{"formula": "CsBeSiH5", "sg": "P21/c", "xc": "r2SCAN meta-GGA", "shear modulus [GPa]": 3, "Young's modulus [GPa]": 8}
{"formula": "CsTbTeI2", "sg": "Pnma", "xc": "r²SCAN+rVV10", "remark": "4f moments left out", "net moment [μB per atom]": 0.00}
{"formula": "(001)-oriented ScAu2In surface", "sg": "P4/mmm", "case": "slab: large", "xc": "BEEF-vdW, on RPBE's structures", "adsorption energy of H by BEEF-vdW [eV]": 0.15, "adsorption energy of S by BEEF-vdW [eV]": -0.94, "adsorption energy of H less that of S by BEEF-vdW [eV]": 1.09}
{"formula": "(11-1)-oriented N3SO2F surface", "sg": "Cc", "xc": "r²SCAN+rVV10", "remark": "may be polar", "surface energy [J/m²]": 0.25}
{"formula": "NaYBr4", "sg": "P2/c", "xc": "r2SCAN meta-GGA", "energy of formation [eV per atom]": -2.03}
{"formula": "(100)-oriented Zr2Fe3Ni surface", "sg": "P-43m", "xc": "r2SCAN meta-GGA", "surface energy [J/m²]": 2.30}
{"formula": "La2BiTaO7", "sg": "Cmcm", "case": "(110) surface, against: InP", "xc": "HSE06, as a correction to r²SCAN+rVV10", "remark": "about 0.9 eV more on a face of like energy; a learned potential puts a cut that couldn't be used 0.23 J/m² lower; the crystal distorts in a learned potential", "ionisation energy by HSE06 [eV]": 4.21, "electron affinity by HSE06 [eV]": 0.67}
{"formula": "BaSi4O9", "sg": "P-6c2", "xc": "an estimate of Ce³⁺'s light (PBEsol ΔSCF and a learned potential's force constants)", "estimated Stokes shift of Ce³⁺ [eV]": 0.29, "estimated width of each of Ce³⁺'s two emission bands at 300 K [meV]": 224}